Ni2MnIn (Fm-3m): theory against experiment

Lattice constant a: expt.: 6.071 Å (L2_1, X-ray diffraction) | calculated: DFT (r2SCAN) 6.031 Å; RPBE 6.129 Å; HSEsol 6.041 Å; revPBE 6.11 Å; r²SCANh 6.079 Å; AM05 5.955 Å; rev-vdW-DF2 6.013 Å; r²SCAN+D3 5.996 Å; DFT (PBEsol) 5.959 Å; DFT (PBE) 6.061 Å; optB86b-vdW 6.005 Å; PBE0 6.112 Å; hybrid DFT (HSE06) 6.116 Å; DFT-LDA 5.878 Å
Net moment: expt.: 1.028 μB (saturation moment per atom, 5 K, SQUID magnetometry) | calculated: LDA (VWN) 1.044 μB/atom; DFT (PBE) 1.064 μB/atom; r²SCANh 1.495 μB/atom; vdW-DF-cx 1.052 μB/atom; DFT (r2SCAN) 1.21 μB/atom; DFT (PBEsol) 1.042 μB/atom; r²SCAN+D3 1.198 μB/atom; DFT-LDA 1.007 μB/atom; hybrid DFT (HSE06) 1.5 μB/atom; revPBE 1.038 μB/atom; RPBE 1.068 μB/atom; vdW-DF2 1.055 μB/atom; PBE0 1.5 μB/atom; r²SCAN0 1.502 μB/atom
Formation energy: expt.: -97.99 kJ/mol, or -0.2539 eV/atom (formation enthalpy, 298 K, direct reaction calorimetry); -98 kJ/mol, or -0.254 eV per atom (formation enthalpy, give or take 0.021, by direct reaction calorimetry) | calculated: HSEsol -0.329 eV/atom; BLYP -0.026 eV/atom; r²SCAN+D3 -0.218 eV/atom; vdW-DF3-opt2 -0.079 eV/atom; DFT (r2SCAN) -0.208 eV/atom; rev-vdW-DF2 -0.081 eV/atom; DFT (PBE) -0.076 eV/atom; PBE0 -0.333 eV/atom; DFT (PBEsol) -0.085 eV/atom; r²SCANh -0.27 eV/atom; LAK -0.186 eV/atom; DFT-LDA 0.004 eV/atom; hybrid DFT (HSE06) -0.309 eV/atom; MACE-MPA-0 (machine-learned potential) -0.11 eV/atom
Volume: expt.: 13.96 Å³/atom (diffraction) | calculated: optB86b-vdW 13.53 Å³/atom; DFT (r2SCAN) 13.68 Å³/atom; DFT-LDA 12.7 Å³/atom; PET-OMat (a learned potential that was trained on PBE), at its own relaxed structure and not DFT's 13.78 Å³/atom; RPBE 14.39 Å³/atom; hybrid DFT (HSE06) 14.3 Å³/atom; MACE-MPA-0 (machine-learned potential) 14.03 Å³/atom; WC 13.27 Å³/atom; PW91 13.85 Å³/atom; r²SCAN0 14.14 Å³/atom; DFT (PBEsol) 13.22 Å³/atom; rVV10 14.05 Å³/atom; DFT (PBE) 13.91 Å³/atom; r²SCAN+D4 13.57 Å³/atom